Calculated properties

tetragonal strontium copper phosphide SrCu2P2 (#139), lattice fixed to that of SrCu2As2 by DFT-r2SCAN → density of states N(E) averaged over approximately EF ± 0.2 eV 0.381 states/eV per atom
fluorite-type AuIn2, -2% isotropic strain within the (001) plane by DFT-PBEsol → density of states N(E) averaged over approximately EF ± 0.2 eV 0.338 states/eV per atom, average vF 11.41 10⁵ m/s, direction-averaged Drude plasma frequency 7.424 eV, basal-plane Drude plasma energy ħω_p 7.288 eV, ħω_p,c 7.690 eV, ⟨ρλ⟩ (orientational average) 11.21 10⁻¹⁶ Ω m²
trigonal molybdenum tantalum carbide MoTaC2 (#164), lattice fixed to that of MoVC2 by PW91 → density of states N(E) averaged over approximately EF ± 0.2 eV 0.515 states/eV per atom, average vF 4.230 10⁵ m/s
B2 RuGa (Pm-3m), at 3 GPa by DFT-PBEsol → density of states N(E) averaged over approximately EF ± 0.2 eV 0.870 states/eV per atom, average vF 4.894 10⁵ m/s, direction-averaged Drude plasma frequency 7.607 eV, ⟨ρλ⟩ (orientational average) 5.665 10⁻¹⁶ Ω m²
tetragonal AlNiBN (#129) by DFT-PBEsol → density of states N(E) averaged over approximately EF ± 0.2 eV 0.174 states/eV per atom
cubic lithium (#229), -1.6% isotropic strain within the (001) plane by rev-vdW-DF2 → density of states N(E) averaged over approximately EF ± 0.2 eV 0.485 states/eV per atom, average vF 8.326 10⁵ m/s, direction-averaged Drude plasma frequency 6.691 eV, basal-plane Drude plasma energy ħω_p 6.707 eV, ħω_p,c 6.657 eV, ⟨ρλ⟩ (orientational average) 9.470 10⁻¹⁶ Ω m²; vs experiment: unstrained Li (Im-3m): plasma energy = 6.4 eV (by fitting optical data)
cubic LiCu2Zn intermetallic (#225) by WC → density of states N(E) averaged over approximately EF ± 0.2 eV 0.288 states/eV per atom, average vF 10.97 10⁵ m/s
ThCr2Si2-type BaRu2As2 by DFT-PBEsol → density of states N(E) averaged over approximately EF ± 0.2 eV 0.354 states/eV per atom
CaF2-type platinum dialuminide by DFT-PBE → density of states N(E) averaged over approximately EF ± 0.2 eV 0.397 states/eV per atom, average vF 9.918 10⁵ m/s, polycrystalline shear modulus in the Voigt-Reuss-Hill approximation 39.26 GPa, isotropic Young's modulus in the Voigt–Reuss–Hill (VRH) scheme 107.0 GPa, elastic modulus C11 173.0 GPa, elastic modulus C12 108.8 GPa
W7Ta (Pm-3) by DFT-r2SCAN (remark: doubtful) → density of states N(E) averaged over approximately EF ± 0.2 eV 0.475 states/eV per atom
ε-dititanium nitride, under biaxial strain of +3.6% in the (001) plane, other dimensions fixed by DFT-PBE → density of states N(E) averaged over approximately EF ± 0.2 eV 0.526 states/eV per atom, strain energy Es 43.66 meV/atom, half-trace of the in-plane stress tensor (compression negative) 14.43 GPa
phi-AgIn2 (#140), 4 GPa by revPBE → density of states N(E) averaged over approximately EF ± 0.2 eV 0.399 states/eV per atom
epsilon-ZrH2 (I4/mmm) by optB88-vdW → density of states N(E) averaged over approximately EF ± 0.2 eV 0.223 states/eV per atom, average vF 4.156 10⁵ m/s, direction-averaged Drude plasma frequency 3.551 eV, basal-plane Drude plasma energy ħω_p 3.500 eV, ħω_p,c 3.651 eV, ⟨ρλ⟩ (orientational average) 19.76 10⁻¹⁶ Ω m²
orthorhombic WMoNSi (#25) by DFT-r2SCAN → density of states N(E) averaged over approximately EF ± 0.2 eV 0.382 states/eV per atom, average vF 3.955 10⁵ m/s, direction-averaged Drude plasma frequency 4.034 eV, ⟨ρλ⟩ (orientational average) 15.41 10⁻¹⁶ Ω m²
trigonal TaRe2 intermetallic (#164) by AM05 → density of states N(E) averaged over approximately EF ± 0.2 eV 0.758 states/eV per atom, average vF 6.250 10⁵ m/s, direction-averaged Drude plasma frequency 8.186 eV, basal-plane Drude plasma energy ħω_p 8.414 eV, ħω_p,c 7.711 eV, ⟨ρλ⟩ (orientational average) 5.754 10⁻¹⁶ Ω m²
BaAlSi (P-6m2) by DFT-PBEsol → density of states N(E) averaged over approximately EF ± 0.2 eV 0.583 states/eV per atom, average vF 4.142 10⁵ m/s, polycrystalline shear modulus in the Voigt-Reuss-Hill approximation 39.11 GPa, isotropic Young's modulus in the Voigt–Reuss–Hill (VRH) scheme 93.69 GPa, elastic modulus C11 120.2 GPa, elastic modulus C12 35.12 GPa